{"formula": "LaCo₂As₂", "sg": "I4/mmm, No. 139", "case": "biaxially strained by -1.5% in the (001) plane", "xc": "SevenNet-0 (machine-learned potential)", "average volume per atom [Å3/atom]": 17.5, "lab value": "unstrained LaCo2As2 (I4/mmm): volume 17.21 Å³/atom (298 K, diffraction)"}
{"formula": "RbFeTe2", "sg": "C2/c", "xc": "GGA-PBE", "average volume per atom [Å3/atom]": 36.3}
{"formula": "In₆Sb₅N", "sg": "P31m, No. 157", "xc": "GGA-PBEsol", "average volume per atom [Å3/atom]": 30.4}
{"formula": "GaB2PAs2", "sg": "P3m1", "xc": "optB88-vdW", "average volume per atom [Å3/atom]": 16.2}
{"formula": "TaW₃Mo₂", "sg": "Cm, No. 8", "xc": "EAM (force field)", "average volume per atom [Å3/atom]": 16.2}
{"formula": "MgZnO₂", "sg": "Pmc2₁, No. 26", "case": "ε_[100] = +0.8%, uniaxial", "xc": "rigid-ion Morse (force field)", "average volume per atom [Å3/atom]": 11.9}
{"formula": "monoclinic germanium monophosphide", "xc": "rVV10", "average volume per atom [Å3/atom]": 22.0, "lab value": "volume 20.75 Å³/atom (90 K, diffraction)"}
{"formula": "rock-salt LiBr", "sg": "Fm-3m", "xc": "PBE+D3(BJ)", "average volume per atom [Å3/atom]": 19.5, "lab value": "volume 20.81 Å³/atom (diffraction)"}